Simulation summary

Crystal; Space group; Case; Functional; Remark; Result; observed
IrCoNb2; P4/mmm, tetragonal; -; MACE-MPA-0 (machine-learned potential); -; "Γ-point frequency of the computational cell's topmost phonon branch 240.9 1/cm; E_mix (ref. NbIr and NbCo, both P4/mmm) 15.11 meV atom⁻¹"; -
AuLiF2; R-3m, rhombohedral; -; SevenNet-l3i5+D3(BJ) (machine-learned potential); -; Γ-point frequency of the computational cell's topmost phonon branch 420.9 1/cm; -
ScTlTe2; R-3m; -; r2SCAN; -; Γ-point frequency of the computational cell's topmost phonon branch 231.8 1/cm; -
PTaO4; Amm2, orthorhombic; -; r2SCAN; -; Γ-point frequency of the computational cell's topmost phonon branch 1118 1/cm; -
Fe2Ga2Si; C2/m; -; PBEsol; -; Γ-point frequency of the computational cell's topmost phonon branch 407.7 1/cm; -
BaCaPdO4; P2/m; -; r2SCAN; -; "Γ-point frequency of the computational cell's topmost phonon branch 505.8 1/cm; E_mix (ref. Ba2PdO4 and Ca2PdO4, both Cmmm) -5.585 meV atom⁻¹"; -
Tl2S; P-3m1, trigonal; -; PBEsol; doubtful: it relaxed to a cell whose proportions differ from the given one's by over 8%; Γ-point frequency of the computational cell's topmost phonon branch 207.3 1/cm; -
NbLaCaBaO6; I-4, tetragonal; -; r2SCAN; -; Γ-point frequency of the computational cell's topmost phonon branch 770.6 1/cm; -
ZnMgHg4SeTe5; Cm, monoclinic; -; r2SCAN; -; "Γ-point frequency of the computational cell's topmost phonon branch 253.5 1/cm; E_mix (ref. Hg4Zn2SeTe5 and Hg4Mg2SeTe5, both Cm) -10.39 meV atom⁻¹"; -
FeInF6; P-1, triclinic; -1.5% strain applied along the [11-20] axis; HSE06; -; "Γ-point frequency of the computational cell's topmost phonon branch 634.9 1/cm; maximum site-projected spin moment 4.289 μB"; -
Sr2AsBr; C2/m; -; PBEsol; -; Γ-point frequency of the computational cell's topmost phonon branch 167.2 1/cm; -
Sb8Te5S7; Pm, monoclinic; -; rVV10; -; "Γ-point frequency of the computational cell's topmost phonon branch 286.3 1/cm; E_mix (ref. Sb2S3 and Sb2Te3, both Pnma) 36.38 meV atom⁻¹; directional harmonic mean hole mass ⟨1/m_h*⟩⁻¹ 0.623 m_e"; -
In2Ni; Fm-3m, cubic; -; PBEsol; -; Γ-point frequency of the computational cell's topmost phonon branch 199.8 1/cm; -
BrCl; Cm; -; HSE06+D3(BJ); -; Γ-point frequency of the computational cell's topmost phonon branch 407.0 1/cm; -
NbLaCa2O6; I4/m, tetragonal; -; BEEF-vdW; -; Γ-point frequency of the computational cell's topmost phonon branch 767.4 1/cm; -
Ga4Se5S; Cm, monoclinic; -; r2SCAN; -; "Γ-point frequency of the computational cell's topmost phonon branch 347.2 1/cm; E_mix (ref. Ga2S3 and Ga2Se3, both Cm) 5.032 meV atom⁻¹"; -
MgHfO3; Cmcm; -; r2SCAN+D3(BJ); -; Γ-point frequency of the computational cell's topmost phonon branch 710.9 1/cm; -
MoF3; C2/m, monoclinic; -; r2SCAN+rVV10; -; Γ-point frequency of the computational cell's topmost phonon branch 691.7 1/cm; -
rock-salt ZrN; Fm-3m; -; PBEsol; -; "Γ-point frequency of the computational cell's topmost phonon branch 504.7 1/cm; Voigt-Reuss-Hill Poisson ratio ν_VRH 0.256; polycrystalline longitudinal elastic wave velocity v_l 8.059 km s⁻¹; shear sound speed (polycrystalline) 4.614 km s⁻¹; Θ_D (elastic) 670.2 K"; Poisson's ratio = 0.25, Debye temperature = 515 K (calorimetric, heat capacity)
SnCoFe4; P4/mmm, tetragonal; -; PET-OMat-S (machine-learned potential); -; Γ-point frequency of the computational cell's topmost phonon branch 284.6 1/cm; -
Ga3InGe4O14; R-3m, rhombohedral; -; r2SCAN; -; Γ-point frequency of the computational cell's topmost phonon branch 912.8 1/cm; -
CuAu-ordered CuInTe2; -; -; HSE06; -; Γ-point frequency of the computational cell's topmost phonon branch 181.1 1/cm; -
GeO; P4/nmm, tetragonal; -; rVV10; -; Γ-point frequency of the computational cell's topmost phonon branch 513.5 1/cm; -
Cs2NbF4; I4/mmm; on the lattice of Cs2VF4; PET-OMat-S (machine-learned potential); -; Γ-point frequency of the computational cell's topmost phonon branch 540.7 1/cm; -